Computed values

| Crystal | Symmetry | Case | Method | Result | experiment |
|---|---|---|---|---|---|
| ordered Sn0.2Si0.8C | I-4m2 | - | DFT (PBE) | lattice constant a 3.188 Å; lattice constant c 22.70 Å; density 4.191 g/cm³; mean distance to the nearest neighbour 1.934 Å; shortest distance from Sn to its first shell of neighbours 2.135 Å; longest distance from Sn to its first shell of neighbours 2.135 Å | - |
| Ni5Ir3Ge2Si6 | Pm | under biaxial strain of -2% in the (001) plane | DFT (PBE) | lattice constant a 5.184 Å; lattice constant b 3.412 Å; lattice constant c 12.09 Å; density 9.196 g/cm³; mean distance to the nearest neighbour 2.335 Å; shortest distance from Ni to its first shell of neighbours 2.272 Å | - |
| Fe3LaBa2O9 | P-3m1 | 10 GPa | DFT-LDA | lattice constant a 5.340 Å; lattice constant c 6.513 Å; density 7.484 g/cm³; mean distance to the nearest neighbour 2.035 Å; shortest distance from O to its first shell of neighbours 1.880 Å; longest distance from O to its first shell of neighbours 1.895 Å | - |
| rock-salt lanthanum monosulphide | - | - | DFT (PBE) | lattice constant a 5.878 Å; density 5.591 g/cm³; mean distance to the nearest neighbour 2.939 Å | a = 5.788 Å (diffraction), density = 5.61 g/cm³ (cubic, 298 K) |
| VGaC2 | P3m1 | - | DFT (PBEsol) | lattice constant a 3.394 Å; density 5.095 g/cm³; mean distance to the nearest neighbour 1.948 Å; longest distance from Ga to its first shell of neighbours 2.100 Å | - |
| Ni3Cs2P2I2 | Fmm2 | under biaxial strain of +1% in the (100) plane | DFT (PBEsol) | lattice constant a 6.258 Å; lattice constant b 15.09 Å; lattice constant c 10.98 Å; density 4.853 g/cm³; mean distance to the nearest neighbour 2.596 Å; shortest distance from Cs to its first shell of neighbours 3.634 Å | - |
| TiNbMo2 | Imm2 | -0.8% uniaxial strain along [100] | r2SCAN meta-GGA | lattice constant a 3.162 Å; lattice constant b 4.470 Å; lattice constant c 9.208 Å; density 8.488 g/cm³; mean distance to the nearest neighbour 2.708 Å; shortest distance from Ti to its first shell of neighbours 2.740 Å | - |
| ordered Hf0.25Ti0.75Si | Pmmm | - | DFT (PBEsol) | lattice constant a 3.661 Å; lattice constant b 4.270 Å; lattice constant c 7.608 Å; density 6.065 g/cm³; mean distance to the nearest neighbour 2.620 Å; shortest distance from Hf to its first shell of neighbours 2.690 Å | - |
| YAlN2 | P3m1 | - | DFT (PBEsol) | lattice constant a 3.447 Å; lattice constant c 10.88 Å; density 4.269 g/cm³; mean distance to the nearest neighbour 2.000 Å; shortest distance from Al to its first shell of neighbours 1.870 Å; longest distance from Al to its first shell of neighbours 2.048 Å | - |
| fcc cobalt metal | - | 5 GPa | DFT (PBEsol) | lattice constant a 3.454 Å; density 9.501 g/cm³; mean distance to the nearest neighbour 2.442 Å; shortest distance from Co to its first shell of neighbours 2.442 Å; longest distance from Co to its first shell of neighbours 2.442 Å; change in volume -1.876 % | Co (alpha, fcc, Fm-3m) at ambient pressure: a = 3.537 Å; Co (fcc, Fm-3m) at ambient pressure: density = 8.8 g/cm³ (298 K) |
| alpha-iron(II) sulphate | Cmcm | +1.2% uniaxial deformation along [100] | DFT (PBE) | lattice constant a 5.373 Å; lattice constant b 8.102 Å; lattice constant c 6.691 Å; density 3.464 g/cm³; mean distance to the nearest neighbour 1.582 Å; shortest distance from O to its first shell of neighbours 1.484 Å | unstrained FeSO4 (α, CrVO4 type, Cmcm): density = 3.65 g/cm³ (powder, X-ray density) |
| ordered Hf0.75Zr0.25O2 | Amm2 | under biaxial strain of +0.75% in the (010) plane | DFT (PBEsol) | lattice constant a 3.588 Å; lattice constant b 7.079 Å; lattice constant c 10.36 Å; density 9.524 g/cm³; mean distance to the nearest neighbour 2.058 Å; shortest distance from Hf to its first shell of neighbours 2.051 Å | - |